DFT results

- Nb3Au (space group Pm-3n): hybrid DFT (HSE06) DOS near E$_F$ (about ±0.2 eV) 1.275 states/eV per atom
- nickel monosilicide (space group P4/nmm, no. 129): hybrid DFT (HSE06) (remark: without LO-TO splitting) highest Γ-point phonon frequency 424 cm-1 [lab value: NiSi (Pnma): highest zone-centre phonon = 398 cm⁻¹ (film, Raman scattering at room temperature)]